Computed values

DFT (PBEsol) run on BiSmCuO4 (No. 107), uniaxial strain ε = +2.4% along [100] finished: net magnetic moment μ = 0.69 μB/atom
HSE06 hybrid DFT run on manganite (HMnO2), under an applied pressure of 16 GPa finished: net magnetic moment μ = 0.00 μB/atom
DFT (PBE) run on PdNi3 (No. 65), -3.6% (100) biaxial strain finished: net magnetic moment μ = 0.56 μB/atom; vs measured: unstrained Ni0.75Pd0.25 (alloy, Fm-3m): saturation moment per atom 0.59 μB
optB86b-vdW run on CoRu2 (No. 225), in the unit cell of CoCu2 finished: net magnetic moment μ = 0.44 μB/atom
r2SCAN meta-GGA run on HfCo2 (No. 227) (remark: doubtful) finished: net magnetic moment μ = 0.68 μB/atom
PBE+U run on MgMnO3 ilmenite finished: net magnetic moment μ = 0.60 μB/atom
DFT-LDA run on Li7Mn4CoO12 (No. 5), +2% (001) biaxial strain (remark: not the ground state) finished: net magnetic moment μ = 0.57 μB/atom
DFT (PBE) run on FeCoGeSi (P21), +1.5% biaxial strain in the (001) plane finished: net magnetic moment μ = 0.26 μB/atom
DFT (PBEsol) run on rock-salt neodymium monoxide finished: net magnetic moment μ = 1.82 μB/atom
SCAN run on Zr4Cr2C3N3 (P4mm), spins alternating (100) planes finished: net magnetic moment μ = 0.03 μB/atom
DFT (PBE) run on FeMoAs2 (Pmn21), -4.5% biaxial strain in the (100) plane, other dimensions held finished: net magnetic moment μ = 0.49 μB/atom
DFT-LDA run on TiTa2NbCo8 (R3m) finished: net magnetic moment μ = 0.00 μB/atom